DFT results

Cd4Hg2S4TeSe [P1] (+4.5% biaxial strain in the (001) plane) was studied in DFT-r2SCAN (remark: without LO-TO splitting), where its ω_max(Γ) equals 264 cm^-1. Within DFT-PBEsol, 2H-AlAgO₂ (+0.75% biaxial strain in the (11-20) plane) (remark: without LO-TO splitting) is found to have an ω_max(Γ) of 771 cm^-1. Measurements on unstrained AlAgO2 (3-layer polytype, R-3m) find a highest zone-centre phonon of 711 cm⁻¹ (powder, Raman). tetragonal AuAg₂ [I4/mmm] (+3% biaxial strain in the (001) plane, other dimensions held) was studied in DFT-HSE06 (remark: without LO-TO splitting), where its ω_max(Γ) equals 122 cm^-1. Within DFT-r2SCAN, rhombohedral ScBaB₂O₆ [R3̄] (remark: without LO-TO splitting) is found to have an ω_max(Γ) of 1280 cm^-1. monoclinic ThLi₂Rb₂O₄ [C2/m] (+1.5% biaxial strain in the (010) plane) was studied in DFT-r2SCAN (remark: without LO-TO splitting), where its ω_max(Γ) equals 563 cm^-1. ferroelectric orthorhombic HfO₂ (+2.4% shear strain between [100] and [010]) was studied in DFT-PBEsol (remark: without LO-TO splitting), where its ω_max(Γ) equals 727 cm^-1. Experiment gives unstrained HfO2 (P21/c) a highest zone-centre phonon of 773 cm⁻¹ (Raman scattering). orthorhombic VTi₃Zr₂O₂ [Imm2] (-2.4% uniaxial strain along [010]) was studied in DFT-r2SCAN (remark: without LO-TO splitting), where its ω_max(Γ) equals 544 cm^-1. monoclinic InHgCuTe₃ [Cm] was studied in DFT-PBEsol (remark: without LO-TO splitting), where its ω_max(Γ) equals 183 cm^-1.